Computed values

Compound & Symmetry & Case & Functional & Result & measured \\
\hline
marcasite lithium superoxide & No. 58 & - & r2SCAN & volume 9.0 Å³ per atom & volume 9.61 Å³/atom (diffraction) \\
strontium oxide (SrO) & No. 166 & (01-12) surface plane & r2SCAN & adsorption energy of whole H2 in r2SCAN -0.13 eV & - \\
PdAg$_3$ & No. 65 & - & r2SCAN & computed band gap 0.00 eV & - \\
KLa$_4$SiTe$_4$ & No. 166 & - & r2SCAN & surface energy of the lowest termination of the easiest face 0.40 J/m²; work function of the lowest termination of the easiest face 0.98 eV & - \\
Co3B & I-4 & - & r2SCAN & formation energy -0.10 eV per atom & - \\
Ag$_3$SbTe$_4$ & No. 12 & - & r2SCAN+rVV10 & volume 26.2 Å³ per atom & - \\
Ba2MnO3 & Pnma & (011) surface & RPBE & adsorption energy of H2O by RPBE -0.61 eV & - \\
chalcopyrite CuBSe$_2$ & - & - & r2SCANh & volume 16.9 Å³ per atom & - \\
rhombohedral LiAlZr6I12 & R-3 & - & r2SCAN+rVV10 & shear modulus 19 GPa; Young's modulus 47 GPa & - \\
Sc$_6$Ni$_5$ & No. 71 & - & r2SCAN & density 5.08 g/cm³; energy above competing phases 31 meV/atom; cohesive energy 4.71 eV/atom; states at Fermi level 0.67 per eV per atom & - \\
RaAcS2 & R-3m & - & PBEsol & magnetic moment 0.00 μB per atom & - \\
Y$_2$ZrRu$_2$Ag$_2$ & No. 139 & (0 0 1) surface plane, slab: large & BEEF-vdW, on RPBE's structures & adsorption energy of H by BEEF-vdW 0.15 eV; adsorption energy of CO by BEEF-vdW -0.06 eV; adsorption energy of H less that of CO by BEEF-vdW 0.20 eV & - \\
CsScAl$_4$CTe$_2$Se$_4$ & No. 119 & (1 1 2) surface plane & r2SCAN & surface energy 0.47 J/m² & - \\
tungsten trioxide (WO$_3$) & No. 185 & - & PBE0 & computed least direct gap 4.23 eV; density 6.41 g/cm³; energy above competing phases 9 meV/atom & WO3 (P21/c): smallest direct gap 3.5 eV (direct optical gap, photoelectrochemical), density 7.27 g/cm³ \\
Hf$_2$O$_3$S & No. 14 & - & r2SCAN & magnetic moment 0.00 μB per atom & - \\
Li$_4$RuH$_6$ & No. 128 & - & HSE06 & computed band gap 3.97 eV & - \\